1. MgO (magnesium oxide) (Fm-3m), (001) surface plane, 8.5 Å slab: HSE06 theoretical min. direct gap 4.896 eV [lab value: bulk MgO (magnesia, Fm-3m): band gap = 7.8 eV]
2. Mg4ZnO5 (magnesium zinc oxide) (C2/m), (100) surface plane, 17.2 Å slab: HSE06@PBE theoretical min. direct gap 1.789 eV
3. CdZnSe2 (R3m): RPBE theoretical min. direct gap 0.773 eV [lab value: CdZnSe2 (alloy, F-43m): band gap = 2.1 eV (experimental value quoted from Adachi's 2009 compilation)]
4. InGaAl2N4 (I-4), (100) surface, 4.6 Å film: PBEsol theoretical min. direct gap 0.882 eV
5. InTe (indium telluride) (R3m): PBE theoretical min. direct gap 0.233 eV [lab value: InTe (tetragonal TlSe-type, I4/mcm): band gap = 0.4 eV (77 K, scanning tunnelling spectroscopy)]
6. Br3 I5 Mg4 (Cm), 2D sheet, 2L: HSE06@PBE theoretical min. direct gap 4.685 eV
7. Ge3 Si1 Sn2 (P3m1), (11-20) surface plane, film thickness: 8.4 Å, termination: H: PBE+D3 theoretical min. direct gap 1.183 eV
8. Bi1 Cd1 Cl1 S2 (Pnma), (001) surface plane, 12.5 Å slab: HSE06@PBE theoretical min. direct gap 1.898 eV
9. zinc blende SnC (F-43m), (110) surface plane, film thickness: 7.1 Å, termination: H: PBE0@PBE theoretical min. direct gap 3.637 eV
10. Ge1 O4 Zr1 (I-4m2), (100) surface plane, 7.6 Å slab: HSE06 theoretical min. direct gap 4.755 eV
11. Al3 In1 P2 Sb2 (Cm): r2SCAN theoretical min. direct gap 1.359 eV
12. InAlPSb (R3m), (11-20) surface, 6.4 Å film: PBE theoretical min. direct gap 0.566 eV
13. Ga4AlAs5 (gallium aluminum arsenide) (Cm), (010) surface plane, 6.0 Å slab: LDA (remark: doubtful) theoretical min. direct gap 0.524 eV [lab value: Al0.2Ga0.8As (alloy, F-43m): band gap = 1.76 eV (film, low temperature, -400 mV bias, photocurrent onset)]
14. HfO2 (hafnium oxide) (Pca2_1): revTPSS theoretical min. direct gap 4.724 eV [lab value: HfO2 (monoclinic, P21/c): smallest direct gap = 5.61 eV (powder, 300 K, diffuse reflectance)]
15. C2 Si1 Zr1 (P3m1), (11-20) surface plane, 6.6 Å slab: PBE0@PBE theoretical min. direct gap 1.542 eV
16. CuPt-type GaInAs2, (11-20) surface plane, 4.2 Å slab: LDA theoretical min. direct gap 1.671 eV [lab value: bulk Ga0.5In0.5As (alloy, F-43m): band gap = 0.75 eV]
17. MgZnO2 (magnesium zinc oxide) (P3m1), (11-20) surface plane, 4.9 Å slab: PBE theoretical min. direct gap 2.369 eV [lab value: MgZnO2 (alloy, P63mc): band gap = 4.5 eV (film)]
18. 3C-SiC, (110) surface plane, film thickness: 6.2 Å, termination: H: PBEsol+D3(BJ) theoretical min. direct gap 2.354 eV [lab value: bulk SiC (3C, F-43m): smallest direct gap = 6.0 eV (298 K)]
19. LiScO2 (P41212): PBEsol theoretical min. direct gap 4.262 eV
20. Ge1 Mg1 N2 (P3m1), (11-20) surface plane, 8.0 Å slab: HSE06@PBE theoretical min. direct gap 2.055 eV [lab value: Ge1 Mg1 N2 (Pna21): band gap = 4.28 eV (film, optical transmittance)]
21. epsilon-GaTe (P-6m2), 2D sheet, 3L: optB86b-vdW theoretical min. direct gap 1.062 eV [lab value: GaTe (P63/mmc): smallest direct gap = 1.45 eV (film, optical transmission)]
22. Bi2NbVO8 (bismuth niobium vanadium oxide) (I-4m2): LDA theoretical min. direct gap 2.640 eV
23. CdCl2 (cadmium chloride) (R-3m), 2D sheet, 1-layer: HSE06 theoretical min. direct gap 5.156 eV [lab value: bulk CdCl2 (R-3m): band gap = 6.4 eV (single crystal, near-normal-incidence reflectance)]
24. zinc blende ZnSe, (110) surface plane, 8.0 Å slab: HSE06@PBE theoretical min. direct gap 2.869 eV [lab value: bulk ZnSe (F-43m): band gap = 2.6 eV (0 K)]